Calculated properties

We ran r²SCAN+rVV10 on ordered Sn0.5Ge0.5S2 (I-42m, no. 121) and found that its atomic volume is 24.4 A^3/atom. When actinium sesquioxide (Ac2O3) (C2/m, no. 12) is calculated with r2SCAN, the atomic volume is 18.5 A^3/atom. As measured, Ac2O3 (P-3m1) has a volume of 18.16 Å³/atom (diffraction). When AlPt2 (Fm-3m, no. 225) is calculated with r2SCAN, the atomic volume is 16.1 A^3/atom. When CuN3Sr3V (P-3, no. 147) is calculated with HSE06, the atomic volume is 20.8 A^3/atom. We ran r2SCAN on C5Si2 (Pna2_1, no. 33) and found that its atomic volume is 16.3 A^3/atom. We ran r2SCAN on MgTi4O3 (R-3m) and found that its atomic volume is 11.4 A^3/atom. We ran r²SCAN+rVV10 on AsGaKSb3 (Pnma, no. 62) and found that its atomic volume is 30.1 A^3/atom. When O5Sr2W (P2_12_12_1, no. 19) is calculated with r²SCAN+U, the atomic volume is 13.8 A^3/atom.